Crystal; Space group; Case; observed; Functional; Remark; Result
BaZrN₂; No. 122; -; -; DFT (PBEsol); -; "lowest optical phonon frequency at Γ (imaginary shown as negative) 102.4 1/cm; average high-frequency dielectric constant 6.990; long-wavelength refractive index n_∞ averaged over polarisation directions 2.644; extraordinary minus ordinary refractive index -0.155"
InScTi2Ag2; I4mm; -; -; PBEsol+SOC; -; net magnetization 0.25 Bohr magnetons per atom
CsGaS₂; No. 5; -; CsGaS2 (C2/c): volume = 30.83 Å³/atom (diffraction); DFT-LDA; doubtful; V/N 31.2 A^3/atom
Sr₃VPO₈; No. 160; pressurized to 5 GPa; -; r2SCAN+D3(BJ)-ATM; -; V/N 12.7 A^3/atom
La4SnSe3; I4/mmm; -0.8% uniaxial strain along [100]; -; DFT-LDA; -; density of states within about 0.2 eV of the Fermi energy 0.402 states/eV per atom
ordered In₀.₂Al₀.₈P; No. 82; -; -; DFT (r2SCAN); -; lowest optical phonon frequency at Γ (imaginary shown as negative) 115.3 1/cm
cubic CaFeO₃; -; -; -; DFT (r2SCAN); without LO-TO splitting; highest optical phonon frequency at Γ 626 1/cm
CuAgAl2C2O2Cl8; P1; +0.75% uniaxial strain along [010]; -; DD-RSH-CAM; -; calculated energy band gap 8.38 eV
TiCrRu₅Ir; No. 38; pressurized to 12 GPa; -; DFT (r2SCAN); -; density of states within about 0.2 eV of the Fermi energy 0.941 states/eV per atom
Al₇P₅Sb₂; No. 160; -; -; PET-MAD-S 1.6 (machine-learned potential); -; "Voigt–Reuss–Hill shear modulus 37.59 GPa; VRH-averaged elastic modulus E 95.48 GPa; elastic tensor component C11 121.0 GPa; elastic tensor component C12 43.36 GPa; elastic tensor component C13 37.61 GPa; elastic tensor component C33 144.5 GPa"
InAl₂P₃; No. 119; -; -; TPSS; -; V/N 22.4 A^3/atom
ordered Hf₀.₅Zr₀.₅SeTe; No. 12; (100)-plane biaxial strain: -2.4%; -; rVV10; -; V/N 28.1 A^3/atom
HfRu₂B₂; No. 139; pressurized to 8 GPa; -; hybrid DFT (HSE06); -; lowest optical phonon frequency at Γ (imaginary shown as negative) 128.6 1/cm
ordered LiZnP₀.₅Sb₀.₅; No. 160; -; -; DFT (PBEsol); without LO-TO splitting; highest optical phonon frequency at Γ 385 1/cm
ordered Hf₀.₂₅Zr₀.₂₅Ti₀.₅N; No. 47; -; -; hybrid DFT (HSE06); -; calculated energy band gap 0.00 eV
Ru₃Zn₂Si; No. 65; fixed Ru₃Al₂Si cell; -; r2SCAN+rVV10; -; density of states within about 0.2 eV of the Fermi energy 0.950 states/eV per atom